Simulation summary

compound	symmetry	case	theory	result	expt.
PtSr	Fm-3m	-	r2SCAN	net magnetic moment μ 0.00 μB/atom	-
Ca$_{2}$Sr$_{2}$Ba$_{2}$RbH$_{5}$S$_{4}$	C2/m	-	r2SCAN	density ρ 3.31 g cm⁻³; energy relative to competing phases 36 meV/atom; crystal binding energy relative to isolated atoms 3.72 eV atom⁻¹	-
Ga$_{2}$AuTi (212)	P4/mmm	-	r2SCAN	electron work function 4.38 eV	-
half-Heusler LuPtSb	F-43m	-	HSE06	calculated band-gap energy 0.42 eV	-
Mg$_{2}$NdP$_{2}$	P-3m1	-	r2SCAN	G 51 GPa; modulus of elasticity in tension 126 GPa	-
RhZrAs	P6$_{3}$mc	-	r2SCAN	net magnetic moment μ 0.00 μB/atom	-
Pt$_{6}$Y$_{2}$K	P-3m1	-	r2SCAN	formation enthalpy -0.92 eV atom⁻¹	-
MnSnTe2	R-3m	-	r2SCAN+rVV10	volume 28.1 Å3/atom	-
VNb$_{4}$S$_{4}$	I4/m	-	r2SCAN	G 62 GPa; modulus of elasticity in tension 162 GPa	-
CdZnNH2F3	P21, monoclinic	-	HSE06	formation enthalpy -1.49 eV atom⁻¹	-
CaHf4O9	P-1	-	r2SCAN	volume 11.9 Å3/atom	-
Rh$_{2}$Ni	P6$_{3}$/mmc	-	r2SCAN	G 98 GPa; modulus of elasticity in tension 259 GPa	-
SnI4	Pa-3	-	HSE06+D3	calculated lowest direct bandgap 2.77 eV; calculated band gap in the presence of spin-orbit coupling 2.41 eV; density ρ 4.90 g cm⁻³; energy relative to competing phases -79 meV/atom	density = 4.5 g/cm³ (cubic); SnI4 (Pa-3): optical gap = 2.6 eV (film, UV-vis absorption)
LiLaC	P4/mmm	-	r2SCAN+rVV10	calculated band-gap energy 0.00 eV	-
Bi$_{2}$InBa$_{2}$F	P4$_{2}$/mcm	-	r2SCAN+rVV10	bulk modulus B 35 GPa	-
Na$_{2}$Li$_{9}$MgGeV$_{11}$O$_{36}$	P1	-	HSE06	calculated band-gap energy 4.30 eV	-
TlCd$_{2}$O$_{5}$B	P2/m	-	r2SCAN	volume 12.8 Å3/atom	-
Al$_{2}$CaTe$_{4}$	I422	-	G0W0@r2SCAN (with r2SCAN's spin-orbit coupling added)	calculated min. direct gap (G0W0, incl. SOC) 2.68 eV; calculated energy difference between the lowest direct and fundamental quasiparticle gaps (G₀W₀ including spin–orbit coupling) 0.28 eV	-
half-Heusler SnPtTh (100)	-	-	r2SCAN	ionization energy 3.68 eV	-
K6Ga13Ge13As8	F-43m	-	r2SCAN+rVV10	density ρ 4.78 g cm⁻³; crystal binding energy relative to isolated atoms 3.34 eV atom⁻¹; density of states at the Fermi level 0.145 per eV per atom	-
ZrScMgN$_{3}$	P3$_{1}$12	neutral vacancy on the N sublattice, μ_N at the N-rich limit	r2SCAN	ΔE$_{f}$ 3.48 eV	-
KLuCu$_{3}$Ni$_{3}$P$_{8}$O$_{28}$	P2	-	r2SCAN+U	calculated band-gap energy 1.96 eV	-
Ni$_{3}$Co$_{3}$Ti$_{2}$	P-6m2	-	r2SCAN	volume 11.5 Å3/atom	-
SrBaSi$_{4}$	Pnma	-	r2SCAN+rVV10	formation enthalpy -0.45 eV atom⁻¹	-
SrSi$_{4}$O$_{9}$	Ama2	-	r2SCAN	volume 14.1 Å3/atom	-
Be$_{15}$ZnSe$_{16}$	C2/m	-	r2SCAN	formation enthalpy -0.40 eV atom⁻¹	-
Zr$_{4}$C$_{3}$S	P6$_{3}$/mmc	-	r2SCAN	calculated band-gap energy 0.00 eV	-
InLa$_{3}$Te$_{5}$	Cmcm	-	r2SCAN+rVV10	calculated band-gap energy 0.32 eV	-
Ca2As2O7	C2	-	HSE06	calculated lowest direct bandgap 5.74 eV	-
Zr$_{2}$O$_{9}$As$_{2}$	C2/m	-	r2SCAN	net magnetic moment μ 0.00 μB/atom	-
AlGaIn2P4	Pc, no. 7	-	HSE06	calculated lowest direct bandgap 2.31 eV	-
La2AgPO2	C2/m	-	r2SCAN	net magnetic moment μ 0.00 μB/atom	-